Simulation summary

DFT (r2SCAN) gives Ba4O3 (P-43m) a VRH Poisson's ratio of 0.369, a vL (polycrystal) of 3.269 km s⁻¹, a S-wave velocity of the polycrystalline material of 1.488 km s⁻¹ and a θD from the mean sound velocity of 157.7 K.
HSE12 gives FePt4 (I4/m) an atomic volume of 14.9 Å³/atom.
PET-MAD-S 1.6 (machine-learned potential) gives Cs2CdGeTe4 (I-42m) (remark: without LO-TO splitting) a highest-frequency Γ mode without LO–TO splitting of 221 1/cm.
DFT-PBEsol gives Y3Au2Al (P4/mmm) a bulk modulus K of 85 GPa.
PET-MAD-S 1.6 (machine-learned potential) gives TiNb4(100) (C2/m) (film 20.2 angstroms in thickness) a specific surface energy of 2.56 J/m².
r2SCAN+rVV10 predicts that a neutral vacant calcium site (Va_{Ca}) in Ca2NiZn7 (P-4m2) (calculated in a cell of 30 atoms) has a density of electronic states g(E) within roughly 0.4 eV on either side of the Fermi level of 0.444 states/eV per atom.
hybrid DFT (HSE06) predicts that a neutral vacant zinc site (Va_{Zn}) in MgZnSeTe (R3m) (calculated in a cell of 28 atoms) (remark: doubtful) has a total spin moment per cell of 0.500 μ_B and a largest local magnetic moment (spin contribution) of 0.179 μ_B.
DFT-PBEsol predicts that MgLaZn2In (I-4m2) has a lowest q = 0 optical phonon frequency ν_opt (minus sign if imaginary) of 88.73 1/cm.
GAM gives La2Pd6B(0001) (P-3m1) (film 15.9 angstroms in thickness) an electron work function of 3.69 eV.
hybrid DFT (HSE06) gives Ag2HgSiSeTe3 (Cm) a ΔHf of -0.24 eV atom⁻¹.
HISS+SOC gives the (001) surface of LaScO3 (P21/m) (19.2 Å film) a calculated electronic band gap of 5.47 eV. In the lab, bulk LaScO3 (Pnma) shows a band gap of 6.0 eV (onset of optical conductivity).
DFT (r2SCAN) gives CaMg6Y2(10-10) (P6/mmm) (film 15.6 angstroms in thickness) an average nearest-neighbor distance ⟨dNN⟩ of 3.155 angstrom, a slab thickness between the outermost nuclei of 13.31 angstrom and a shortest interatomic distance d_min of 2.946 angstrom.